ZrTi3Si4 (Pmm2) | LDA (remark: doubtful: it relaxed to a cell whose proportions differ from the given one's by over 8%) | cell volume per atom 14.7 Å³/atom
YBaCuFeO<sub>5</sub> (P4mm, no. 99) | CHGNet 0.3.0 (machine-learned potential) | cell volume per atom 13.7 Å³/atom
Sr2ZrSnO6 (P4/mmm) | rigid-ion Morse (force field) | cell volume per atom 14.0 Å³/atom
hexagonal WN (P-6m2, no. 187) | r²SCAN | cell volume per atom 10.2 Å³/atom; vs measured: volume 10.23 Å³/atom (diffraction)
Sn3GeO4 (P21), -2% biaxial strain in the (010) plane | rev-vdW-DF2 | cell volume per atom 17.6 Å³/atom
cubic Si<sub>3</sub>N<sub>4</sub> | GGA-PBEsol | cell volume per atom 8.3 Å³/atom; vs measured: Si3N4 (P63/m): volume 10.39 Å³/atom (200 K, diffraction)
TiO<sub>2</sub>(B) (C2/m, no. 12), (100)-plane biaxial strain: +1.5% | GFN1-xTB (tight binding) | cell volume per atom 10.8 Å³/atom; vs measured: unstrained TiO2 (P42/mnm): volume 10.40 Å³/atom (diffraction)
ordered Zr<sub>0.5</sub>Ti<sub>0.5</sub>O<sub>2</sub> (P2/c, no. 13), (010)-plane biaxial strain: +2% | GGA-PBE | cell volume per atom 13.3 Å³/atom
TaReSe3Te (P3m1), at 3 GPa | PBE+D3(BJ) | cell volume per atom 20.4 Å³/atom
Ti<sub>3</sub>Co<sub>3</sub>Si<sub>2</sub>Ge (P-6, no. 174), (0001)-plane biaxial strain: +2% | CHGNet 0.3.0 (machine-learned potential) | cell volume per atom 13.5 Å³/atom
SnPtS<sub>4</sub> (P2/m, no. 10) | PET-MAD-S 1.6+D3(BJ) (machine-learned potential) | cell volume per atom 20.7 Å³/atom
SrAlGe (P-6m2, no. 187) | r²SCAN | cell volume per atom 25.5 Å³/atom
Ru<sub>3</sub>Cu<sub>4</sub>Al<sub>3</sub> (Pm, no. 6), at 10 GPa | GGA-PBEsol | cell volume per atom 12.1 Å³/atom
beta-NaS, (0001)-plane biaxial strain: -0.5% | PET-OMat-S (machine-learned potential) | cell volume per atom 22.4 Å³/atom; vs measured: unstrained NaS (R-3m): volume 26.23 Å³/atom (diffraction)
NaAlSi (P4/nmm), +1.5% uniaxial strain along [001] | LDA | cell volume per atom 20.0 Å³/atom; vs measured: unstrained NaAlSi (P4/nmm): volume 21.03 Å³/atom (diffraction)
Ga3N2As (P3m1) | PET-MAD-S 1.6 (machine-learned potential) | cell volume per atom 14.6 Å³/atom